DFT results

According to SG4, GeSiCSn (Cc) (remark: without LO-TO splitting) has a top optical phonon of 760 cm⁻¹. According to DFT-LDA, InCl$_2$Br (C2/m) (applied [010]–[001] shear of +4.5%) (remark: without LO-TO splitting) has a top optical phonon of 287 cm⁻¹. At the HSE06 hybrid DFT level, CuNi$_3$In$_4$ (Im-3m) (remark: without LO-TO splitting) shows a top optical phonon of 196 cm⁻¹. According to r2SCAN meta-GGA, PtZnF6 (R-3) (remark: without LO-TO splitting) has a top optical phonon of 619 cm⁻¹. At the r2SCAN meta-GGA level, Mo$_3$AlGa$_2$Sb$_3$ (Fmm2) (-1.6% equibiaxial strain in (100)) (remark: without LO-TO splitting) shows a top optical phonon of 346 cm⁻¹. At the DFT (PBEsol) level, Mn$_2$FeNi (Pmm2) (remark: without LO-TO splitting) shows a top optical phonon of 335 cm⁻¹. According to DFT (PBEsol), LiNbIrIn (F-43m) (remark: without LO-TO splitting) has a top optical phonon of 407 cm⁻¹. According to rigid-ion Morse (force field), BaNiO2 (No. 63) (shear strain of +1.2% between the [001] and [010] directions) (remark: doubtful: it relaxed to a cell whose proportions differ from the given one's by over 8%; without LO-TO splitting) has a top optical phonon of 620 cm⁻¹. According to WC, NaGeSb (P3m1) (remark: without LO-TO splitting) has a top optical phonon of 221 cm⁻¹. At the BEEF-vdW level, Nb2MoZn (P4/mmm) (-2.25% uniaxial strain along [110], other dimensions held) (remark: without LO-TO splitting) shows a top optical phonon of 252 cm⁻¹. According to r2SCAN meta-GGA, Sr$_6$Ca$_2$N$_4$Se (R3m) (-0.8% equibiaxial strain in (0001)) (remark: without LO-TO splitting) has a top optical phonon of 454 cm⁻¹. At the DFT (PBEsol) level, MgCd4SSe4 (Imm2) (remark: without LO-TO splitting) shows a top optical phonon of 326 cm⁻¹. According to DFT (PBEsol), zircon scandium orthovanadate (at 4 gigapascals) (remark: without LO-TO splitting) has a top optical phonon of 945 cm⁻¹. Experiment gives ScVO4 (I41/amd) at ambient pressure a highest zone-centre phonon of 914.2 cm⁻¹ (powder, Raman). At the r2SCAN meta-GGA level, IrPtAl$_2$ (P4/mmm) (remark: without LO-TO splitting) shows a top optical phonon of 333 cm⁻¹. At the HSE06 hybrid DFT level, AgAl$_2$B$_6$ (P6/mmm) (remark: without LO-TO splitting) shows a top optical phonon of 900 cm⁻¹. According to PET-OMat-S (machine-learned potential), Cs2ZnCl4 (I4/mmm) (remark: without LO-TO splitting) has a top optical phonon of 226 cm⁻¹. According to DFT (PBEsol), V$_3$PdCu (I4mm) (remark: without LO-TO splitting) has a top optical phonon of 316 cm⁻¹. According to SevenNet-0 (machine-learned potential), BaRh$_3$B$_2$ (P6/mmm) (remark: without LO-TO splitting) has a top optical phonon of 446 cm⁻¹. At the r2SCAN meta-GGA level, GaScAl2N4 (Cm) (remark: without LO-TO splitting) shows a top optical phonon of 734 cm⁻¹. According to r2SCAN+D3(BJ), ordered In$_{0.5}$Ga$_{0.5}$Se$_{0.75}$Te$_{0.25}$ (Cm) (+2% equibiaxial strain in (100)) (remark: without LO-TO splitting) has a top optical phonon of 277 cm⁻¹. According to MACE-MPA-0 (machine-learned potential), MnPdNi$_4$ (F-43m) (remark: without LO-TO splitting) has a top optical phonon of 354 cm⁻¹. According to PET-MAD-S 1.6 (machine-learned potential), Sc2InAl2N5 (R-3m) (remark: without LO-TO splitting) has a top optical phonon of 728 cm⁻¹. At the PET-OMat-S (machine-learned potential) level, ordered In$_{0.25}$Ga$_{0.75}$Sb$_{0.25}$As$_{0.75}$ (Pm) (remark: without LO-TO splitting) shows a top optical phonon of 230 cm⁻¹. According to r2SCAN meta-GGA, AuAgBr$_6$ (R-3) (remark: without LO-TO splitting) has a top optical phonon of 204 cm⁻¹. According to r2SCAN+D3(BJ)-ATM, Cs$_2$Li$_2$PtO$_4$ (C2/m) (remark: without LO-TO splitting) has a top optical phonon of 712 cm⁻¹. According to DFT (PBEsol), Y4FeRuNi2 (No. 139) (under biaxial strain of -2.25% in the (110) plane, other dimensions fixed) (remark: without LO-TO splitting) has a top optical phonon of 232 cm⁻¹. At the HSE06 hybrid DFT level, LiCN (lithium cyanide) (Pnma) (remark: without LO-TO splitting) shows a top optical phonon of 2211 cm⁻¹. According to GFN1-xTB (tight binding), ordered In$_{0.25}$Ga$_{0.75}$P$_{0.75}$As$_{0.25}$ (R3m) (-1.5% equibiaxial strain in (0001)) (remark: without LO-TO splitting) has a top optical phonon of 349 cm⁻¹. According to DFT (PBEsol), IrPS (P2$_1$3) (+3.6% strain along the [001] axis, no transverse cell relaxation) (remark: without LO-TO splitting) has a top optical phonon of 454 cm⁻¹. At the DFT (PBEsol) level, SnSi$_5$ (I-4m2) (+3.6% [110] uniaxial strain) (remark: without LO-TO splitting) shows a top optical phonon of 461 cm⁻¹. At the DFT-LDA level, 2H-molybdenum(IV) telluride (applied [11-20]–[0001] shear of +3.6%) (remark: without LO-TO splitting) shows a top optical phonon of 296 cm⁻¹. When unstrained MoTe2 (P63/mmc) is measured, the highest zone-centre phonon is 290 cm⁻¹ (micro-Raman). According to MACE-MPA-0 (machine-learned potential), Sc$_3$SbBi$_2$ (P-3m1) (remark: without LO-TO splitting) has a top optical phonon of 208 cm⁻¹.